half-Heusler LiMgAs, neutral Li on the Mg site (Li_Mg), 48-atom host supercell, chemical potentials taken from the elemental phases / vdW-DF2 (remark: doubtful: it includes the strain energy of another functional's geometry) / E_f 0.50 eV
GeSb₂S₄ (R3m, rhombohedral), substitutional Ti on the Sb site (Ti_Sb) (site 1 of 2), 1 in every 8 substituted / LDA (remark: doubtful) / net magnetic moment of the simulation cell (spin only) 0.001 Bohr magnetons / largest single-site spin moment (m_max) 0.001 Bohr magnetons
β-indium monoselenide, sheet, 3-layer slab / LDA / electron affinity 4.85 eV [lab value: InSe (layered, R3m): electron affinity 4.45 eV (few layers)]
marcasite-type RuP2 (Pnnm), (100) surface, 7.7 Å film / PBEsol / vacuum work function 4.97 eV
SnSiS₂Se₂, sheet / HSE06@PBE (remark: doubtful) / ionisation energy 6.51 eV
monoclinic cobalt diarsenide(010) slab, t_film = 8.7 Å / PBEsol / vacuum work function 4.95 eV
zirconia(100) slab (P4₂/nmc, tetragonal), t_film = 5.4 Å / PBE / ionisation energy 4.95 eV
HfSi₂N₄ (I4̄2d, tetragonal) / r2SCAN (remark: doubtful: it includes the strain energy of another functional's geometry) / heat of formation -1.29 eV/atom
ZrTa(010) slab (Cmmm, orthorhombic), t_film = 7.2 Å / r2SCAN+D3(BJ)-ATM+SOC / surface energy 1.98 J/m2
ordered Zr₀.₅Hf₀.₅N(110) slab (P4/mmm, tetragonal), t_film = 9.0 Å / BLYP / average DOS within approximately ±0.2 eV of the Fermi level 0.437 states/eV per atom
PdPtPb₈ (C222, orthorhombic) / SevenNet-0 (machine-learned potential) / mean atomic volume 29.1 Å³ per atom
Co₃Ru(0001) slab (P6₃/mmc, hexagonal), t_film = 4.0 Å / PBEsol / magnetization M 1.35 μ_B/atom
ilmenite-type TiCoO₃ / rSCAN / magnetization M 0.60 μ_B/atom
CsGaSe₃(010) slab (P2₁/c, monoclinic), t_film = 19.2 Å / PBEsol / surface energy 0.11 J/m2
zinc-blende AlAs (F-43m), (110) surface, 6.0 Å film / HSEsol / electron affinity 4.90 eV [lab value: AlAs (zincblende, F-43m): electron affinity 3.5 eV (298 K)]
tantalum iridium telluride, substitutional Nb on the Ta site (Nb_Ta) in a sheet, dopant: Nb, 25% / PBE / vacuum work function 4.46 eV